Computed values

r²SCAN run on orthorhombic K2Li14Zr3O14 [#71], temperature: 300 K finished: κ_lat (a axis) = 2.9 W/mK, lattice thermal conductivity along [010] = 2.8 W/mK, LTC along the c-axis = 2.4 W/mK
r2SCAN with spin–orbit coupling run on rock-salt KBr [Fm-3m], holes finished: absolute Seebeck coefficient S(T = 300 K) at doping level N = 1e+18 cm⁻³ = 653 μV/K, absolute Seebeck coefficient S(T = 300 K) at doping level N = 1e+19 cm⁻³ = 455 μV/K, absolute Seebeck coefficient S(T = 300 K) at doping level N = 1e+20 cm⁻³ = 262 μV/K, absolute Seebeck coefficient S(T = 300 K) at doping level N = 1e+21 cm⁻³ = 101 μV/K
r2SCAN+rVV10 run on orthorhombic BaGdAgS3 [#63] (remark: without LO-TO splitting) finished: highest phonon wavenumber at q = 0 (without LO–TO splitting) = 288 cm⁻¹
r²SCAN run on rhombohedral Ta3Sb(PO4)6 [#146] finished: static dielectric constant ε0 = 11.8
r²SCAN run on monoclinic CuCdAlS3 [#8] finished: high-frequency relative permittivity = 6.07, ionic contribution to the dielectric constant = 2.80, refractive index = 2.46, optical anisotropy Δn = 0.066, normal-incidence reflectance below the band gap = 0.178, αe = 18.4 Å³ per formula unit
r²SCAN run on tetragonal Ta2Co [#140], temperature: 300 K (remark: metallic, and in good metals electrons carry most of the heat; the lattice part leaves out scattering by electrons, so may be too high) finished: carrier thermal conductivity at 300 K according to the Wiedemann–Franz law = 15 W/mK, lattice thermal conductivity = 19 W/mK, isotopically pure lattice thermal conductivity = 19 W/mK, κph with boundary scattering for 100 nm grains = 11 W/mK, lattice contribution to the thermal diffusivity = 7.3 mm²/s, heat capacity at constant volume (Cv) = 2.57 MJ/(m³ K), heat-capacity-weighted anharmonic linewidth (% of frequency) = 0.52
r²SCAN run on orthorhombic NaP [#19] finished: average phonon frequency of the Na atoms = 149 cm⁻¹, average phonon frequency of the P atoms = 242 cm⁻¹
r2SCAN+rVV10 run on Ba2Ca2SbAsO [I4mm] finished: rms thermal displacement of Ba atoms parallel to c at 298 K = 0.109 Å, rms thermal displacement of Ba atoms normal to the c axis at 298 K = 0.101 Å, rms thermal displacement of Ca atoms parallel to c at 298 K = 0.102 Å, rms thermal displacement of Ca atoms normal to the c axis at 298 K = 0.091 Å, rms thermal displacement of Sb atoms parallel to c at 298 K = 0.092 Å, rms thermal displacement of Sb atoms normal to the c axis at 298 K = 0.089 Å
r2SCAN and r2SCAN+rVV10 run on monoclinic SrAgSbSe3 [#11] finished: static dielectric constant ε0 = 107.0
HSE06 with spin–orbit coupling run on Cu2ZrTe3 [C2/m], electrons finished: absolute Seebeck coefficient S(T = 600 K) at doping level N = 1e+18 cm⁻³ = 14 μV/K, absolute Seebeck coefficient S(T = 600 K) at doping level N = 1e+19 cm⁻³ = -163 μV/K, absolute Seebeck coefficient S(T = 600 K) at doping level N = 1e+20 cm⁻³ = -189 μV/K, absolute Seebeck coefficient S(T = 600 K) at doping level N = 1e+21 cm⁻³ = -38 μV/K
r2SCAN+U run on orthorhombic Ca2MnO3 [#71] finished: mass-specific isochoric heat capacity at 298 K = 0.690 J/(g K)
r2SCAN+rVV10 run on triclinic CuGaI3Br [#1] (remark: without LO-TO splitting) finished: highest phonon wavenumber at q = 0 (without LO–TO splitting) = 239 cm⁻¹
r²SCAN run on orthorhombic Ca2AgGaF8 [#65] finished: static dielectric constant ε0 = 7.7
r2SCAN+rVV10 run on orthorhombic Ba3GeS5 [#62] finished: mean atomic volume = 27.4 Å³ per atom [expt.: volume = 27.49 Å³/atom (296 K, diffraction)]
r2SCAN with spin–orbit coupling run on tetragonal PtTiO4 [#109] (remark: The undoped crystal's own electrons and holes change the coefficient by 10 μV/K or more up to 10¹⁹ per cm³ at 900 K, and the second set's often at heavier doping and lower temperature too. Those values hang on the gap, and on giving electrons and holes the same relaxation time. r2SCAN usually makes a gap too narrow. HSE06 gives these bands a gap of 2.34 eV) finished: 600 K conductivity-to-relaxation-time ratio (undoped) = 0.00041 ×10¹⁸ per Ω m s, 900 K conductivity-to-relaxation-time ratio (undoped) = 0.020 ×10¹⁸ per Ω m s
r2SCAN with spin–orbit coupling run on cubic Ba3SrO4 [#221], conduction-band electrons finished: absolute Seebeck coefficient S(T = 300 K) at doping level N = 1e+18 cm⁻³ = -519 μV/K, absolute Seebeck coefficient S(T = 300 K) at doping level N = 1e+19 cm⁻³ = -322 μV/K, absolute Seebeck coefficient S(T = 300 K) at doping level N = 1e+20 cm⁻³ = -142 μV/K, absolute Seebeck coefficient S(T = 300 K) at doping level N = 1e+21 cm⁻³ = -36 μV/K
r2SCAN+rVV10 run on monoclinic AlPoBr [#14], temperature: 600 K finished: percentage ratio of third-order to harmonic forces under classical thermal sampling = 26, % of heat-carrying phonon scattering from 4ph processes = 26, percentage of κ_lat carried by phonon coherences = 18
r2SCAN+rVV10 run on YInSe3 [R3m] finished: mass-specific isochoric heat capacity at 298 K = 0.271 J/(g K)
r²SCAN run on orthorhombic AgPdRhO4 [#74] finished: rms atomic displacement of silver per Cartesian direction at 0 K = 0.043 Å, rms atomic displacement of palladium per Cartesian direction at 0 K = 0.030 Å, rms atomic displacement of rhodium per Cartesian direction at 0 K = 0.030 Å, rms atomic displacement of oxygen per Cartesian direction at 0 K = 0.052 Å
HSE06 with spin–orbit coupling run on tetragonal CuZn2AlS4 [#121], conduction-band electrons finished: absolute Seebeck coefficient S(T = 300 K) at doping level N = 1e+18 cm⁻³ = -302 μV/K, absolute Seebeck coefficient S(T = 300 K) at doping level N = 1e+19 cm⁻³ = -127 μV/K, absolute Seebeck coefficient S(T = 300 K) at doping level N = 1e+20 cm⁻³ = -33 μV/K
HSE06 with spin–orbit coupling run on NaGe3P3 [Pmc21] finished: intrinsic charge-carrier density (ni, 900 K) = 1.4e+15 per cm³
r2SCAN+rVV10 run on rhombohedral HfZr3S8 [#166] (remark: without LO-TO splitting) finished: highest phonon wavenumber at q = 0 (without LO–TO splitting) = 332 cm⁻¹
HSE06 with spin–orbit coupling run on YAgSeS [P21], electrons finished: absolute Seebeck coefficient S(T = 600 K) at doping level N = 1e+18 cm⁻³ = -500 μV/K, absolute Seebeck coefficient S(T = 600 K) at doping level N = 1e+19 cm⁻³ = -306 μV/K, absolute Seebeck coefficient S(T = 600 K) at doping level N = 1e+20 cm⁻³ = -153 μV/K, absolute Seebeck coefficient S(T = 600 K) at doping level N = 1e+21 cm⁻³ = -95 μV/K
r²SCAN run on orthorhombic Mg2AsN3 [#36] (remark: signs depend on the cell's orientation) finished: piezoelectric charge coefficient d15 = -3.4 pC/N, piezoelectric charge coefficient d24 = -1.5 pC/N, piezoelectric charge coefficient d31 = -5.6 pC/N, piezoelectric charge coefficient d32 = -6.3 pC/N, piezoelectric charge coefficient d33 = 15.6 pC/N